tetragonal sodium lithium sulfide NaLiS (P42/mmc, tetragonal) by SCAN+rVV10 → calculated band gap 3.76 eV
trigonal potassium thorium iodide K2ThI6 (P-31m, trigonal) by LDA (VWN) → calculated band gap 3.12 eV
Ti3Ga (Pm-3n) by DFT-r2SCAN → calculated band gap 0.00 eV
hexagonal KBC (P63/mmc, hexagonal) by DFT-PBEsol (remark: doubtful: the gap is so narrow that the bands may be crossed or inverted) → calculated band gap 0.03 eV
trigonal GaInBP3 (P3m1, trigonal) by DFT-HSE06 → calculated band gap 0.91 eV
rhombohedral ordered Ge0.25Si0.75 (R-3, rhombohedral) by optB86b-vdW → calculated band gap 0.00 eV
Al4NSb3 (I-42m), +1.5% uniaxial strain along [110] by HSE03+SOC → calculated band gap 0.34 eV
Al2CO (R-3m), +1% biaxial strain in the (11-20) plane by TPSS → calculated band gap 0.61 eV
rhombohedral SiCl3 (R-3, rhombohedral), 8 GPa by PBEsol+D3 → calculated band gap 4.13 eV
orthorhombic strontium oxide SrO3 (Aea2, orthorhombic), strained +1.5% in shear between [100] and [010] by DFT-HSE06 → calculated band gap 4.42 eV
hexagonal calcium silver copper arsenide Ca2AgCuAs2 (P-6m2, hexagonal) by DFT (LDA) → calculated band gap 0.00 eV
tetragonal CaFI (P4/nmm, tetragonal) by DFT (LDA) → calculated band gap 3.87 eV
hexagonal Ta-Al compound Ta4Al3 (P6/mmm, hexagonal) by DFT-r2SCAN → calculated band gap 0.00 eV
tetragonal Cu2CaSiS4 (I-42m, tetragonal), keeping the SrCu2SiS4 lattice by HISS → calculated band gap 3.12 eV
tetragonal Ni-Cu compound NiCu4 (I4/m, tetragonal), keeping the PdCu4 lattice by DFT-HSE06 → calculated band gap 0.00 eV [lab value: unstrained Cu0.8Ni0.2 (alloy): band gap 0 eV (metallic, no gap)]
Cu7Co (Fm-3m), on the lattice of Rh7Co by HISS → calculated band gap 0.00 eV
BaNa2SnS2Se2 (C2) by DFT-HSE06 → calculated band gap 3.14 eV
hexagonal hafnium cobalt phosphide HfCoP (P-62m, hexagonal) by DFT (LDA) → calculated band gap 0.00 eV
trigonal Mg-La-Ni-Ga compound MgLaNi2Ga2 (P-3m1, trigonal) by DFT (LDA) → calculated band gap 0.00 eV
cubic Zr-Co-Bi compound ZrCoBi (F-43m, cubic), -2% [110] uniaxial strain by TASK → calculated band gap 1.26 eV
cubic lithium scandium carbide LiScC (F-43m, cubic), +1% [111] uniaxial strain by PBE0 → calculated band gap 2.35 eV
TiHfCAs (P63mc) by r2SCAN-L → calculated band gap 0.00 eV
tetragonal ordered In0.8Al0.2Sb (I-4, tetragonal) by PBE0 → calculated band gap 1.21 eV
Bi3AsSe6 (R3m), +1% biaxial strain in the (0001) plane by HISS → calculated band gap 0.62 eV
Rb2PbSb2 (Ibam) by HISS → calculated band gap 1.00 eV
rhombohedral CaHOF (R3m, rhombohedral) by DFT-r2SCAN → calculated band gap 5.48 eV
Ge6SSe3Te2 (Pmm2) by DFT-r2SCAN → calculated band gap 0.17 eV
cubic niobium oxide NbO (Pm-3m, cubic), +3% (110) biaxial strain by HSEsol+SOC → calculated band gap 0.00 eV [lab value: unstrained NbO (Pm-3m): band gap 0 eV (a metal, no gap)]
SrBaSSe (R3m) by DFT-r2SCAN → calculated band gap 2.52 eV
monoclinic molybdenum indium gallium oxide Mo2InGaO6 (Pm, monoclinic) by DFT-HSE06 (remark: doubtful) → calculated band gap 0.78 eV
tetragonal strontium calcium bismuth sulfide Sr2Ca2Bi2S (I4/mmm, tetragonal), -4.5% [001] uniaxial strain by DFT-r2SCAN → calculated band gap 0.79 eV
Co6In2CN (Fm-3m) by DFT (LDA) → calculated band gap 0.00 eV